La2Hf2O5Se2 (I4/mmm), -1.5% biaxial strain in the (001) plane by SevenNet-0 (machine-learned potential) → average volume per atom 18.3 A^3/atom
Bi$_2$InS$_4$Cl (C2/m) by PET-OMAD-S (machine-learned potential) → average volume per atom 22.7 A^3/atom
C$_{11}$H$_8$BrN$_3$O (P$\bar{1}$), P = 1 GPa by rVV10 → average volume per atom 9.8 A^3/atom [experiment: C11H8BrN3O (P-1) at ambient pressure: volume = 10.80 Å³/atom (173 K, diffraction)]
Mg$_3$PN$_3$ (P6$_3$/mmc), P = 1.5 GPa by PBEsol+D3(BJ) → average volume per atom 12.5 A^3/atom
Sc$_2$Pt$_9$Ga (P4/mmm) by BEEF-vdW → average volume per atom 16.1 A^3/atom
MgErIr$_4$ (F$\bar{4}$3m) by r2SCAN meta-GGA → average volume per atom 17.0 A^3/atom
BaHOI (P6$_3$mc) by HSE06 hybrid DFT → average volume per atom 26.6 A^3/atom
Pb$_4$SnSe$_2$Te$_3$ (R3m), P = 2 GPa by GFN1-xTB (tight binding) → average volume per atom 26.9 A^3/atom
Ba$_4$Sn$_3$Ge$_9$ (Cm) by r2SCAN meta-GGA → average volume per atom 26.7 A^3/atom
K$_2$Au$_2$ZrTe$_4$ (C222) by HSE06 hybrid DFT → average volume per atom 32.9 A^3/atom
TaSn$_2$ (P6$_4$22) by DFT-LDA → average volume per atom 19.9 A^3/atom [experiment: TaSn2 (Fddd): volume = 22.04 Å³/atom (diffraction)]
Au$_4$B (R$\bar{3}$m), -2.4% biaxial strain parallel to (0001) by r2SCAN meta-GGA → average volume per atom 16.1 A^3/atom